* Zn4Fe3 in P6_3/m: r2SCAN meta-GGA magnetization M 1.12 Bohr magnetons per atom
* kotulskite (PdTe) in P63/mmc: DFT (PBEsol) magnetization M 0.00 Bohr magnetons per atom
* Zn4TeSe2S in R3m: HSE06 hybrid DFT magnetization M 0.00 Bohr magnetons per atom
* Mg2CdZnS4 in Pmn21: r2SCAN meta-GGA magnetization M 0.00 Bohr magnetons per atom
* LaDyO3 in Pnma: r²SCAN+rVV10 (remark: 4f moments left out) magnetization M 0.00 Bohr magnetons per atom
* V2Nb4Si5 in Ibam: r2SCAN meta-GGA magnetization M 0.00 Bohr magnetons per atom
* Al2CuTc in P4/mmm: r2SCAN meta-GGA magnetization M 0.00 Bohr magnetons per atom
* Al2CuLi5 in R-3m: r2SCAN meta-GGA magnetization M 0.00 Bohr magnetons per atom
* MnAg2GeSe4 in I-4: r2SCAN meta-GGA magnetization M 0.00 Bohr magnetons per atom
* Rh6HoGe4 in P-6m2: r2SCAN meta-GGA (remark: 4f moments left out) magnetization M 0.00 Bohr magnetons per atom [lab value: saturation moment per atom 0.9182 μB (in a saturating field, 0.4 K, magnetisation along the easy c axis)]
* PtTi3C in R-3c: r2SCAN meta-GGA magnetization M 0.00 Bohr magnetons per atom
* CaPdCu in Imma: r2SCAN meta-GGA magnetization M 0.00 Bohr magnetons per atom
* CrF3 in R-3c: PBE0 magnetization M 0.00 Bohr magnetons per atom
* NaSb in P2_1/c: HSEsol magnetization M 0.00 Bohr magnetons per atom
* Sr4SnN4 in P-1: r²SCAN+U magnetization M 0.00 Bohr magnetons per atom
* silicon monoselenide in Cmc2_1: r²SCANh magnetization M 0.00 Bohr magnetons per atom
* CsSbSe2 in P2_1/c: r²SCAN+rVV10 magnetization M 0.00 Bohr magnetons per atom
* Au5Pd4 in I4/mmm: r2SCAN meta-GGA magnetization M 0.00 Bohr magnetons per atom
* CoTeO4 in P2_1/c: r2SCAN meta-GGA magnetization M 0.00 Bohr magnetons per atom
* Mn4YLaSi4 in P4/mmm: r2SCAN meta-GGA magnetization M 0.00 Bohr magnetons per atom
* silver metagermanate in Cmc2_1: r2SCAN meta-GGA magnetization M 0.00 Bohr magnetons per atom
* Al5P3Se3 in Pmm2: HSE06 hybrid DFT magnetization M 0.00 Bohr magnetons per atom
* Pd2Ti3 in P4/mmm: r2SCAN meta-GGA (remark: the magnetic order is undecided) magnetization M 0.10 Bohr magnetons per atom
* NiAsSe in P2_13: r2SCAN meta-GGA magnetization M 0.00 Bohr magnetons per atom
* TaSnS2 in P6_3/mmc: DFT (PBEsol) magnetization M 0.00 Bohr magnetons per atom
* Li4Ni3FeP4O16 in Pm: r²SCAN+U magnetization M 0.07 Bohr magnetons per atom
* Tl2HgSe2 in Pbam: rev-vdW-DF2 magnetization M 0.00 Bohr magnetons per atom
* PrRuSi in Pnma: r2SCAN meta-GGA (remark: 4f moments left out) magnetization M 0.00 Bohr magnetons per atom
* Bi2Ag2Sr in P4/nmm: r2SCAN meta-GGA magnetization M 0.00 Bohr magnetons per atom
* Ga2CuLiTe4 in I-4: r²SCAN+rVV10 magnetization M 0.00 Bohr magnetons per atom
* Cs3CO3F in R-3c: r2SCAN meta-GGA magnetization M 0.00 Bohr magnetons per atom
* InCu2Er2 in P4/mbm: r2SCAN meta-GGA (remark: 4f moments left out) magnetization M 0.00 Bohr magnetons per atom